DFT results

Crystal  Symmetry  Case  Functional  Remark  Result  measured
InBNAs  P3m1, trigonal  cell parameters taken from GaBNAs  LDA  doubtful  density of states within about 0.2 eV of the Fermi level 0.294 states/eV per atom; mean Fermi velocity 8.541 10⁵ m/s  -
Sn2PbSi5  Cmm2, orthorhombic  -1% isotropic strain within the (001) plane  r2SCAN  -  density of states within about 0.2 eV of the Fermi level 0.052 states/eV per atom; energy relative to the unstrained cell 1.893 meV/atom; mean in-plane stress, positive in tension -1.192 GPa  -
PdCoOSe  R3m, rhombohedral  -  r2SCAN  -  density of states within about 0.2 eV of the Fermi level 0.444 states/eV per atom; mean Fermi velocity 2.832 10⁵ m/s  -
Ti2VS2Se4  P3m1  +1.5% uniaxial strain along [1-100], other dimensions held  PBE+D3(BJ)  -  density of states within about 0.2 eV of the Fermi level 0.355 states/eV per atom; spin polarisation near the Fermi level 26.37 %; largest spin moment on one atom 1.053 μB; energy relative to the unstrained cell 1.341 meV/atom; uniaxial stress, positive in tension 1.758 GPa  -
RuRhCo2  P3m1, trigonal  +1.5% isotropic strain within the (0001) plane  PBEsol  -  density of states within about 0.2 eV of the Fermi level 1.065 states/eV per atom; mean Fermi velocity 3.585 10⁵ m/s; spin polarisation near the Fermi level -9.68 %; largest spin moment on one atom 1.682 μB; energy relative to the unstrained cell 8.629 meV/atom; mean in-plane stress, positive in tension 7.441 GPa  -
GaNbZr2H6  Amm2, orthorhombic  pressurized to 1.5 GPa  r2SCAN  -  density of states within about 0.2 eV of the Fermi level 0.352 states/eV per atom  -
LiMnAs  P4/nmm, tetragonal  under uniaxial strain of -1% in the [110] direction  PBEsol  -  density of states within about 0.2 eV of the Fermi level 0.410 states/eV per atom; spin polarisation near the Fermi level 15.75 %; largest spin moment on one atom 1.673 μB; energy relative to the unstrained cell 0.941 meV/atom; uniaxial stress, positive in tension -1.888 GPa  unstrained LiMnAs (tetragonal, antiferromagnetic, P4/nmm): ordered moment = 3.72 μB (for Mn, 1.6 K, neutron powder diffraction)
Co3Al  P-3m1, trigonal  -  r2SCAN  not the ground state  density of states within about 0.2 eV of the Fermi level 0.576 states/eV per atom; mean Fermi velocity 3.604 10⁵ m/s; spin polarisation near the Fermi level -49.30 %; largest spin moment on one atom 1.998 μB  -